DFT results

When the (001) surface of strontianite (SrCO3) (Pnma) (12.7 Å film) is calculated with DFT-HSE06, the theoretical band gap is 4.93 eV.

When Fe₄Co (C2/m) is calculated with DFT-PBEsol (remark: doubtful), the volume is 9.8 Å³/atom.

We ran PBE+D3(BJ) on a sheet of MoSTe (P-3m1) (2 layers) and found that its ionization energy is 5.89 eV.

When the alpha-Hf(101̄0) surface (21.9 Å film) is calculated with DFT-PBEsol, the density of states within about 0.2 eV of the Fermi level is 1.005 states/eV per atom.

We ran HSE06@PBE on the Ge(001) surface (Cmcm) (13.2 Å film, hydrogen-capped) and found that its ionization energy is 4.50 eV.

We ran PBE+D3(BJ) on a neutral Sn vacancy in a sheet of SnSe2 (under +0.5% of biaxial strain in its plane, 36-atom cell) and found that its electron affinity is 5.20 eV.

When Zr incorporated on the Nb sublattice (Zr_Nb) in K₂TaNbO₆ (R3m) (1 in 4) is calculated with r²SCAN+rVV10 (remark: doubtful), the net spin moment of the cell is 0.333 μB and the largest spin moment on one atom is 0.032 μB.

We ran HSE06@PBE on the (111) surface of vacancy-ordered double perovskite Cs2SnCl6 (Fm-3m) (6.0 Å film) and found that its theoretical band gap is 4.35 eV. In the lab, bulk Cs2SnCl6 (cubic vacancy-ordered double perovskite, Fm-3m) shows an optical gap of 3.97 eV (powder, UV-visible reflectance/absorption).

When Hf₂Ta₃Nb₃C₈ (Cm) is calculated with TPSS, the density of states within about 0.4 eV of the Fermi level is 0.314 states/eV per atom.

When the MgO(110) surface (8.9 Å film) is calculated with DFT (LDA), the theoretical band gap is 2.12 eV. Experimentally, bulk MgO (magnesia, Fm-3m) has a band gap of 7.8 eV.

When MoP (P6̄m2) is calculated with DFT-PBEsol, the volume is 14.2 Å³/atom. In the lab, it shows a volume of 14.35 Å³/atom (diffraction).

When the MgCdTe₂(112̄0) surface (P3m1) (4.6 Å film) is calculated with DFT-PBEsol, the mean distance to the nearest neighbour is 2.729 Å, the distance between the film's outermost nuclei is 2.783 Å and the shortest distance between two atoms is 2.726 Å.

We ran DFT-PBE on the (11-20) surface of GaAlSb2 (R3m) (8.8 Å film) and found that its mean distance to the nearest neighbour is 2.679 Å, its distance between the film's outermost nuclei is 7.203 Å and its shortest distance between two atoms is 2.666 Å.

We ran PET-OMAD-S (machine-learned potential) on the θ-Al₂O₃(100) surface (C2/m) (17.4 Å film) and found that its surface energy is 0.73 J/m2. Measurements on Al2O3 (phase not stated) find a mean surface energy of 0.905 J/m² (polycrystal).

When the (100) surface of LaScGe (I4/mmm) (4.3 Å film) is calculated with DFT-PBEsol, the surface energy is 1.11 J/m2.

When Ag incorporated on the Mn sublattice (Ag_Mn) in Cs₂MnTe₂ (C2/c) (1 in 6) is calculated with DFT-r2SCAN, the lattice constant a is 10.75 Å, the lattice constant b is 15.42 Å, the lattice constant c is 7.231 Å, the mean distance from the doped site to its 4 nearest neighbours is 2.852 Å and the change in volume per atom is 0.258 %.